* SrLaAlO4 (LSAO) (space group I4mm, #107): HSE03 calculated band gap E_g 4.3 eV
* AlGa2ScO6 (space group Cm, #8), (100) plane strained biaxially by +1.5%, remaining dimensions unchanged: LAK electron effective mass m* 0.37 m0
* MnNa2F6 (space group Fm-3m, #225): MACE-MPA-0 (machine-learned potential) average volume per atom 14 A^3/atom
* BiRuO3 (space group R3c), -1.5% uniaxial strain along [0001]: WC electronic DOS in a window of about ±0.2 eV centered on the Fermi energy 0.670 states/eV per atom
* rutile SnO2 (space group P42/mnm), at 8 GPa: PBE0@PBE calculated band gap E_g 3.9 eV; vs experiment: SnO2 (P42/mnm): band gap = 3.7 eV (n-type)
* rocksalt yttrium mononitride (space group Fm-3m, #225): rev-vdW-DF2 average volume per atom 15 A^3/atom; vs experiment: volume = 14.65 Å³/atom (diffraction)
* ilmenite-type manganese metastannate, uniaxially strained by -0.75% along [1-100]: DFT (LDA) maximum atom-resolved spin moment 4.721 Bohr magnetons
* ordered GaP0.25As0.75 (space group P3m1, #156), at p = 6 GPa: GW (G0W0 from PBE) calculated band gap E_g 1.4 eV; vs experiment: GaP0.25As0.75 (alloy, F-43m): band gap = 1.72 eV (film, photoluminescence)
* ordered Sr0.5Ca0.5Ni2As2 (space group C2/m, #12), uniaxially strained by +2% along [100]: SevenNet-0 (machine-learned potential) strain energy 1.353 meV per atom, uniaxial stress σ (positive in tension) 1.169 GPa
* Rb4AsF (space group R-3m, #166): SevenNet-0 (machine-learned potential) (remark: without LO-TO splitting) maximum zone-center phonon frequency (no LO-TO splitting) 286 cm-1
* hexagonal lanthanum(III) oxide, uniaxially strained by -1% along [1-100]: DFT-PBE average volume per atom 17 A^3/atom; vs experiment: unstrained La2O3 (Ia-3): volume = 18.62 Å³/atom (diffraction)
* SrN2 (strontium diazenide) (space group I4/mmm, #139): DFT-PBEsol (remark: without LO-TO splitting) maximum zone-center phonon frequency (no LO-TO splitting) 1567 cm-1
* HfZrO4 (space group P-421m): DFT-PBE average volume per atom 13 A^3/atom
* K3PCl6 (space group Fm-3m): DFT (r2SCAN) ρ 2.003 g cm⁻³, avg. NN distance r_NN 2.726 Å, lattice constant a 10.62 Å, avg. NN distance at the P site (6 neighbors) 2.404 Å
* ReMo2WS8 (space group Pmm2, #25), uniaxially strained by +1% along [100]: revPBE electronic DOS in a window of about ±0.4 eV centered on the Fermi energy 0.253 states/eV per atom
* Hf2SiN4 (space group Imma, #74): DFT-PBE electron effective mass m* 0.35 m0
* ordered CdSe0.5Te0.5 (space group P-4m2, #115): revTPSS calculated band gap E_g 0.7 eV
* Bi2O2Te (bismuth oxytelluride) (space group I4/mmm, #139): DFT (r2SCAN) average volume per atom 20 A^3/atom
* trigonal Te (space group P3221): DFT-PBE lowest zone-centre optic mode frequency (negative when imaginary) 82.00 cm-1
* InGa2As2Sb (space group I-4m2): DFT-PBEsol lattice constant a 4.215 Å, lattice parameter c 17.88 Å, ρ 5.497 g cm⁻³, avg. NN distance r_NN 2.541 Å
* CGeSi14 (space group P-42m, #111): DFT-PBE E_form 0.1 eV/atom
* rocksalt titanium mononitride: GFN1-xTB (tight binding) (remark: without LO-TO splitting) maximum zone-center phonon frequency (no LO-TO splitting) 289 cm-1
* h-boron nitride (space group P6_3/mmc, #194), +1.12% shear, axes [1-100] and [11-20]: GFN1-xTB (tight binding) strain energy 1.079 meV per atom, tangential stress 3.380 GPa
* Ca2NbSnO6 (space group I4/m): TPSS (remark: doubtful: it includes the strain energy of another functional's geometry) E_form -2.5 eV/atom
* FeZr6Te2 (space group P-62m, #189): MS2 electronic DOS in a window of about ±0.2 eV centered on the Fermi energy 0.780 states/eV per atom
* H4MnO2Cl2 (space group C2/m, #12): DFT-PBEsol maximum atom-resolved spin moment 4.111 Bohr magnetons
* ordered Ga0.75Al0.25P0.75As0.25 (space group Cm, #8), (001) plane strained biaxially by +1%: GFN1-xTB (tight binding) average volume per atom 23 A^3/atom
* wurtzite zinc(II) selenide: DFT-PBEsol lowest zone-centre optic mode frequency (negative when imaginary) 53.22 cm-1
* ordered AlP0.5As0.5 (space group R3m, #160): DFT-PBEsol hole eff. mass (directional harmonic avg.) 0.277 m0, G_Hill 42.50 GPa, E_Hill 108.2 GPa, c11 144.2 GPa, c12 51.21 GPa
* ordered AlP0.5Sb0.5 (space group P3m1, #156), uniaxially strained by -3% along [11-20]: DFT-PBEsol (remark: without LO-TO splitting) maximum zone-center phonon frequency (no LO-TO splitting) 414 cm-1
* karrooite (magnesium dititanate), (100) plane strained biaxially by +2%: rigid-ion Morse (force field) strain energy 5.816 meV per atom, mean biaxial stress (tension positive) 3.911 GPa
* Ta2CN (space group P3m1, #156): DFT-PBEsol ρ 12.15 g cm⁻³, avg. NN distance r_NN 2.027 Å, lattice constant a 3.231 Å, avg. NN distance at the Ta site (4 neighbors) 2.062 Å